Simulation summary

compound, symmetry, system, experimental value, method, remark, result
CsAlTe2, "I4/mcm, #140", "(1 0 0) face, film thickness 4.5 Å", -, r2SCAN meta-GGA, -, surface formation energy 0.20 J/m²
PtIn2, "Fm-3m, #225", "(3 1 1) face, film thickness 9.6 Å", -, HSE06 hybrid DFT, -, calculated energy gap 0.00 eV
AcTlSe2, "R-3m, #166", -, -, MACE-MPA-0 (machine-learned potential), -, K0 33 GPa
RaBr4, "P-1, #2", -, -, DFT (PBEsol), -, mean atomic volume 34.0 Å3/atom
CuGe2As3, "Cm, #8", "Se dopant on an As site (next to 2 Cu and 2 Ge), 1/15 substitution", -, vdW-DF3-opt1, doubtful: it includes the strain energy of another functional's geometry, substitution energy E_sub -0.04 eV
RuCuPt3Al2, "I4mm, #107", -, -, MACE-MPA-0 (machine-learned potential), -, ΔE_mix vs. I4mm RuCu4Al2 and I4mm RuPt4Al2 -108.7 meV atom⁻¹
HgZn3Se2Te2, "P3m1, #156", "In dopant on a Zn site (next to 4 Se), 1/12 substitution", -, r2SCAN meta-GGA, "doubtful: the moment doesn't fit the electron count, so bands are partly filled on this k-mesh", total magnetization of the cell 0.667 μB; maximum spin magnetic moment on a single atom 0.164 μB
FeGa, R-3m, "Li substituting for Fe (site 1 of 3), 1 in 13", -, DFT (PBEsol), -, N(E) within ~0.4 eV of EF 0.721 states/eV per atom; spin polarization near EF -39.09 %; total magnetization of the cell 21.8 μB; maximum spin magnetic moment on a single atom 2.099 μB
Cd4Se3S, "P-43m, #215", -, -, HSE06@PBE, -, calculated energy gap 1.53 eV
Hf6CrSn2, "P-62m, #189", -, -, PET-OMat-S (machine-learned potential), -, formation enthalpy -0.24 eV atom⁻¹
CoPt2Cu, "R-3m, #166", -, -, PET-OMat-S (machine-learned potential), -, C44 62.69 GPa; Poisson's ratio from the Hill-averaged bulk and shear moduli 0.318; polycrystalline longitudinal sound velocity 4.445 km/s; transverse elastic wave velocity in the polycrystal 2.299 km/s; Debye temperature from elastic wave velocities 319.7 K
CuFeSb, "R3m, #160", -, "CuFeSb (P4/nmm): ordered moment = 1.5 μB (for Fe, neutron powder diffraction)", HSE06 hybrid DFT, -, N(E) within ~0.4 eV of EF 0.293 states/eV per atom; spin polarization near EF -10.10 %; maximum spin magnetic moment on a single atom 3.168 μB
V2WFe, "Fm-3m, #225", "(1 1 0) face, film thickness 8.3 Å", -, DFT (PBEsol), doubtful, N(E) within ~0.2 eV of EF 0.924 states/eV per atom
SnC, "R-3m, #166", "Li dopant on a Sn site, 1/14 substitution", -, DFT (PBEsol), -, N(E) within ~0.4 eV of EF 0.169 states/eV per atom
Sr5TeSe4, "I4/mmm, #139", -, -, HSE06 hybrid DFT, -, mean atomic volume 32.2 Å3/atom
In3AsSSe2, "Pmn21, #31", "Si dopant on an As site, 1/4 substitution", -, PBEsol+D3(BJ), -, calculated energy separation between the highest filled and lowest empty states 0.000 eV
Ba3CrN3, "P63/m, #176", "(0001) face, film thickness 5.4 Å", -, DFT (PBEsol), -, electron affinity χ 1.64 eV
2H-ScCuO2, -, "Mo dopant on a Sc site, 1/8 substitution", -, r2SCAN+rVV10, -, substitution energy E_sub 5.56 eV
PtPdTe4, "C2/m, #12", "(1 1 0) face, film thickness 11.9 Å", -, r2SCAN meta-GGA, -, WF 4.83 eV
V3WCr, C2/m, -, -, r2SCAN meta-GGA, -, unit-cell parameter a 15.21 Å; unit cell dimension b 2.985 Å; lattice constant c 6.004 Å; density 9.665 g/cm3; average nearest-neighbor distance 2.553 Å; lattice angle β of the conventional cell 101.6 degrees
YAu8Al4, "P-1, #2", "neutral Au-on-Al antisite defect, relative to the pure elements, supercell of 26 atoms", -, HSE06 hybrid DFT, doubtful: it includes the strain energy of another functional's geometry, energy of formation 0.84 eV
ZnN6, C2, -, "ZnN6 (phase not stated): formation enthalpy = 50.8 kcal/mol, or 0.315 eV/atom", optPBE-vdW, doubtful: it includes the strain energy of another functional's geometry, formation enthalpy 0.36 eV atom⁻¹
RuPtNi2Al2, "P4mm, #99", -, -, DFT (PBEsol), without LO-TO splitting, highest-frequency Γ mode without LO–TO splitting 341 cm^-1
BiSbOS2, "Cmc21, #36", -, -, r2SCAN meta-GGA, -, formation enthalpy -0.65 eV atom⁻¹
NpAs2, P4/nmm, -, -, DFT (PBEsol), -, magnetic moment 0.99 μ_B/atom
CsRb3K2Bi2, P3m1, "neutral Cs-on-K antisite (next to 3 Bi, 3 Cs and 3 Rb), 32-atom cell", -, GW (G0W0@r2SCAN), -, calculated energy separation between the highest filled and lowest empty states 0.195 eV
TiNi4P2, "P42/mnm, #136", "(0 0 1) face, film thickness 5.3 Å", -, HSE06 hybrid DFT, -, WF 4.61 eV
NbIr4Al5, P4/mmm, "(101) surface, 8.7 Å film", -, r2SCAN meta-GGA, -, surface formation energy 2.75 J/m²
Pd3InSn2, "Cmcm, #63", "(1 1 0) face, film thickness 12.2 Å", -, r2SCAN+SOC, -, WF 4.36 eV
CsNaHgTe2, "C2/m, #12", -, -, HSE06 hybrid DFT, -, unit-cell parameter a 7.208 Å; unit cell dimension b 16.29 Å; lattice constant c 7.036 Å
Zr6FeBi2, P31m, -, -, HSE06 hybrid DFT, -, N(E) within ~0.4 eV of EF 0.660 states/eV per atom
La6BiSe5, "C2/m, #12", -, -, PET-OMAD-S (machine-learned potential), -, mean atomic volume 28.6 Å3/atom